DFT results

Task: estimate the EAM (force field) result for Co5PdNi2 [No. 160] (at 5 GPa).
Answer: V/N 11.4 Å^3/atom

Task: estimate the DFT-r2SCAN result for Ga2TeSe2 [No. 1].
Answer: V/N 27.6 Å^3/atom
As measured, Ga2TeSe2 (I41md) has a volume of 28.26 Å³/atom (diffraction).

Task: estimate the Stillinger-Weber (force field) result for Zn3SSeTe [No. 44] (-1.5% uniaxial strain along [010]).
Answer: V/N 23.7 Å^3/atom

Task: estimate the PET-OMat-S (machine-learned potential) result for VMnGaC [No. 187].
Answer: V/N 11.6 Å^3/atom